First-principles data

Within DFT (PBE), the (101) surface of PtSi4 (P4/nbm) (3.6 Å film) (remark: doubtful) is found to have a mean density of states in a window of roughly ±0.2 eV centred on E_F of 0.271 states/eV per atom.
AgMg3 (#194) was studied in DFT (PBEsol), where its lattice parameter a equals 6.115 Å, its unit-cell edge length c equals 4.827 Å, its volumetric mass density equals 3.841 g/cm3, its average nearest-neighbor distance equals 2.961 Å and its shortest interatomic distance equals 2.961 Å. Measurements on it find a = 4.88, c = 7.79 Å.
Within PET-OMAD-S (machine-learned potential), a neutral Ru_Al center in CsCl-type ruthenium aluminide (aluminum-rich, 32 atoms/cell) is found to have an energy of formation of 3.02 eV.
Cu3Ge (P-6m2) was studied in DFT (PBEsol), where its mean density of states in a window of roughly ±0.4 eV centred on E_F equals 0.321 states/eV per atom.
Br substituting for S (next to 2 Si) in SnSiS4 (P-4m2) (1 in 16) was studied in PBE+D3(BJ) (remark: doubtful), where its substitution energy equals 0.85 eV.
Within DFT (r2SCAN), InAlPAs (#160) is found to have a calculated minimum direct band gap of 1.404 eV.
the (110) zinc-blende cadmium telluride surface (film 20.6 angstroms in thickness) was studied in PBE0@PBE, where its CBM depth below vacuum equals 3.57 eV. As measured, CdTe (zinc blende, F-43m) has an electron affinity of 4.3 eV.
Within DFT (PBEsol), the (100) tetragonal germanium dioxide surface (film 4.4 angstroms in thickness) is found to have a CBM depth below vacuum of 5.98 eV.
the (11-20) SrZn2N2 surface (#164) (film 3.6 angstroms in thickness) was studied in HSE06@PBE, where its calculated energy gap equals 1.39 eV. In the lab, bulk SrZn2N2 (P-3m1) shows a band gap of 1.6 eV (powder).
A Si_P center in gallium phosphide (#156) (1 in every 18 substituted) was studied in DFT (PBE) (remark: doubtful), where its total spin moment m_s of the cell equals 0.180 Bohr magnetons and its highest spin magnetic moment among all atomic sites equals 0.018 Bohr magnetons.
Within DFT (PBEsol), a neutral O interstitial in HfO2 (Pca21) (24-atom cell, Hf-rich) is found to have an energy of formation of 7.17 eV.
Within HSE06@PBE, a 2D form of In2AlGaSe2Te2 (#6) (1-layer slab) is found to have a calculated energy gap of 1.85 eV.